DFT results

Calculations on rhombohedral B₂NiO₆Si in R3̄, no. 148 with BLYP yield a highest spin moment of any atom of 1.614 μB. Calculations on rhombohedral Fe₄Sc₃V in R3̄m, no. 166 with GGA-PBEsol yield a V/N of 13.6 Å³ per atom. With HSE, we obtain for monoclinic F₁₁O₅Sb₇ in C2, no. 5 a calculated lowest direct bandgap of 4.837 eV. With GGA-PBEsol, we obtain for tetragonal Ca₅Ga₄Sn in P4/mmm, no. 123 a V/N of 24.3 Å³ per atom. Calculations on Cu3AgIn5 in I-4m2 with BLYP yield an electronic density of states near the Fermi level (within about 0.2 eV) of 0.327 states/eV per atom. With SevenNet-l3i5 (machine-learned potential), we obtain for LaPtSbO6 in P312 (-1.6% biaxial strain in the (10-10) plane) a V/N of 14.1 Å³ per atom. With HSE, we obtain for tetragonal Ag₂CaS₄Sn in I4̄2m, no. 121 a lattice parameter a of 6.129 Å, a cell parameter along the c axis of 11.03 Å, a density ρ of 4.029 g cm⁻³ and a mean nearest-neighbour distance of 2.486 Å. Calculations on K7In5Sb4O16 in P2 with r²SCANh yield a calculated lowest direct bandgap of 1.213 eV. Calculations on monoclinic F₈LuSrY in C2/c, no. 15 with r²SCAN yield a V/N of 13.0 Å³ per atom. Calculations on rhombohedral CaO₂Sr in R3̄m, no. 166 (biaxially strained by -1% in the (0001) plane) with HSE yield a strain along the (0001) plane normal of 0.568 %. With r²SCAN, we obtain for RuCoNi2 in Imm2 (-0.75% uniaxial strain along [001]) a magnetization M of 1.01 μ_B/atom. Calculations on monoclinic Ag₅Cu₃ in P2/m, no. 10 with EAM (force field) (remark: without LO-TO splitting) yield a maximum zone-center phonon frequency (no LO-TO splitting) of 233 cm^-1. Calculations on orthorhombic Co₂S in Cmcm, no. 63 (pressure: 6 GPa) with r²SCAN+D3(BJ) yield a lattice parameter a of 3.322 Å, a cell parameter along the b axis of 12.99 Å, a cell parameter along the c axis of 3.492 Å, a density ρ of 6.610 g cm⁻³, a mean nearest-neighbour distance of 2.133 Å and a shortest S–X distance (X in the first shell) of 2.127 Å. Calculations on Cu2SnTe3 in Cm (Imm2 order) with r²SCAN yield a calculated band gap E_g of 0.00 eV. Calculations on CsTmO2 in R-3m (on the lattice of RbTmO2) with AM05+U yield a magnetization M of 0.50 μ_B/atom. Calculations on tetragonal AsRh₄Zn₃ in I4/mmm, no. 139 (at the lattice parameters of Rh₄Zn₃Sb) with r²SCAN+SOC yield an electronic density of states near the Fermi level (within about 0.2 eV) of 0.264 states/eV per atom. Calculations on rhombohedral P₄SbY₅ in R3̄m, no. 166 (biaxially strained by -4.5% in the (101̄0) plane) with GGA-PBEsol yield an electronic density of states near the Fermi level (within about 0.2 eV) of 0.166 states/eV per atom, an E_strained − E_unstrained of 51.03 meV atom⁻¹ and a mean biaxial stress (tension positive) of -7.899 GPa. Calculations on anatase titania in I4₁/amd, no. 141 (under uniaxial strain of -1.5% in the [100] direction, other dimensions fixed) with GFN1-xTB (tight binding) yield a calculated lowest direct bandgap of 1.752 eV. Experimentally, unstrained TiO2 (anatase, I41/amd) has a smallest direct gap of 3.5 eV. With LDA, we obtain for cubic InO₆Sr₂W in Fm3̄m, no. 225 (remark: doubtful: the average over energy may be far from the value at the Fermi level itself, and can even change the other way) an electronic density of states near the Fermi level (within about 0.2 eV) of 0.734 states/eV per atom. With B1WC, we obtain for CdGeTeO6 in P-31c (remark: doubtful: it includes the strain energy of another functional's geometry) an energy relative to the P312 ordering of -0.281 meV atom⁻¹. Calculations on triclinic C₂₄H₁₂Cl₄N₄O₂S₈ in P1̄, no. 2 (pressure: 6 GPa) with LDA yield a V/N of 9.9 Å³ per atom. When C24H12Cl4N4O2S8 (P-1) at ambient pressure is measured, the volume is 13.26 Å³/atom (293 K, diffraction). Calculations on tetragonal Ga₂In₃Sb₅ in I4̄m2, no. 119 with SevenNet-l3i5 (machine-learned potential) yield a V/N of 33.8 Å³ per atom. Calculations on C4H12Si in Pnma with LDA (remark: doubtful: the pseudopotential, basis or grid may have caused an error) yield an electron effective mass of 0.78 m₀. Calculations on K3Tl2AuO2Te in P-4m2 with HSE yield an electron effective mass of 0.53 m₀.